{"compound": "Bi2C2K2Na2O13Si2", "space_group": "C2", "method": "r²SCANh", "calculated least direct gap [eV]": 4.88, "density [g/cm³]": 4.39, "energy above competing phases [meV/atom]": 33}
{"compound": "NaCu3Hf2O6", "space_group": "C2/m", "method": "hybrid DFT (HSE06)", "calculated least direct gap [eV]": 3.74, "calculated band gap with spin-orbit coupling [eV]": 3.68}
{"compound": "Bi12HfO20", "space_group": "R3", "method": "hybrid DFT (HSE06)", "calculated least direct gap [eV]": 3.52}
{"compound": "CuGaTe4Zn2", "space_group": "P2221", "method": "hybrid DFT (HSE06)", "calculated least direct gap [eV]": 1.43}
{"compound": "BaK2SiTe4", "space_group": "P-421c", "method": "hybrid DFT (HSE06)", "calculated least direct gap [eV]": 1.97, "calculated band gap with spin-orbit coupling [eV]": 1.86}
{"compound": "Ag2HgS2Se2Si", "space_group": "C2", "method": "hybrid DFT (HSE06)", "calculated least direct gap [eV]": 1.43, "calculated band gap with spin-orbit coupling [eV]": 1.24}
{"compound": "potassium metasilicate (K2SiO3)", "space_group": "Cmcm", "method": "hybrid DFT (HSE06)", "calculated least direct gap [eV]": 5.68}
{"compound": "aluminum(III) oxide (Al2O3)", "space_group": "P-1", "lab value": "Al2O3 (α (sapphire), R-3c): band gap = 8.8 eV", "method": "hybrid DFT (HSE06)", "calculated least direct gap [eV]": 6.70}
{"compound": "NbO5Sb", "space_group": "Cc", "method": "hybrid DFT (HSE06)", "calculated least direct gap [eV]": 4.09}
{"compound": "Ba4SnTe5", "space_group": "I4", "method": "hybrid DFT (HSE06)", "calculated least direct gap [eV]": 2.51, "calculated band gap with spin-orbit coupling [eV]": 2.15, "density [g/cm³]": 5.17, "energy above competing phases [meV/atom]": 28}
{"compound": "AsIn2P", "space_group": "I-42d", "method": "hybrid DFT (HSE06)", "calculated least direct gap [eV]": 0.84, "calculated band gap with spin-orbit coupling [eV]": 0.76, "density [g/cm³]": 5.15, "energy above competing phases [meV/atom]": 4}
{"compound": "CsSbSe2", "space_group": "P21/c", "method": "hybrid DFT (HSE06)", "calculated least direct gap [eV]": 2.12, "calculated band gap with spin-orbit coupling [eV]": 1.89}
{"compound": "trilithium niobate (Li3NbO4)", "space_group": "C2/m", "method": "hybrid DFT (HSE06)", "calculated least direct gap [eV]": 5.48}
{"compound": "Ba2Br2H5Na2Rb", "space_group": "I4/mmm", "method": "hybrid DFT (HSE06)", "calculated least direct gap [eV]": 4.35}
{"compound": "Ba3OSi", "space_group": "R-3c", "lab value": "Ba3OSi (orthorhombic inverse perovskite, Pnma): band gap = 0.62 eV (ceramic, 300 K, diffuse reflectance)", "method": "hybrid DFT (HSE06)", "calculated least direct gap [eV]": 0.40, "calculated band gap with spin-orbit coupling [eV]": 0.39}
{"compound": "zinc silicon diphosphide (ZnSiP2)", "space_group": "Pna21", "lab value": "ZnSiP2 (I-42d): smallest direct gap = 2.96 eV (300 K, electroreflectance); ZnSiP2 (chalcopyrite, I-42d): density = 3.35 g/cm³ (pycnometric)", "method": "hybrid DFT (HSE06)", "calculated least direct gap [eV]": 2.26, "density [g/cm³]": 3.38, "energy above competing phases [meV/atom]": -144}
{"compound": "CdMgS4Zn2", "space_group": "I-4", "method": "hybrid DFT (HSE06)", "calculated least direct gap [eV]": 3.27}
{"compound": "Ca2O9Sr7", "space_group": "P2/m", "method": "hybrid DFT (HSE06)", "calculated least direct gap [eV]": 4.88}
{"compound": "Be3Ca2F12O4SSr2", "space_group": "P-4", "method": "hybrid DFT (HSE06)", "calculated least direct gap [eV]": 8.75}
{"compound": "AuK3O2", "space_group": "Ibam", "method": "hybrid DFT (HSE06)", "calculated least direct gap [eV]": 3.53, "calculated band gap with spin-orbit coupling [eV]": 3.42}
{"compound": "CaO13Si3Y4", "space_group": "P-3", "method": "hybrid DFT (HSE06)", "calculated least direct gap [eV]": 6.50}
{"compound": "O9Sr8", "space_group": "R-3m", "method": "hybrid DFT (HSE06)", "calculated least direct gap [eV]": 4.78}
{"compound": "copper(I) gallium oxide (CuGaO2)", "space_group": "I-42d", "lab value": "CuGaO2 (R-3m): density = 6.034 g/cm³ (X-ray); CuGaO2 (phase not stated): optical gap = 3.6 eV (direct absorption edge, at F and L points); CuGaO2 (Pna21): band gap = 1.47 eV (powder, diffuse reflectance absorption edge)", "method": "HSE06+D3", "calculated least direct gap [eV]": 0.53, "calculated band gap with spin-orbit coupling [eV]": 0.50, "density [g/cm³]": 5.93, "energy above competing phases [meV/atom]": 155}
{"compound": "BaLa2O4", "space_group": "R-3m", "method": "hybrid DFT (HSE06)", "calculated least direct gap [eV]": 4.63}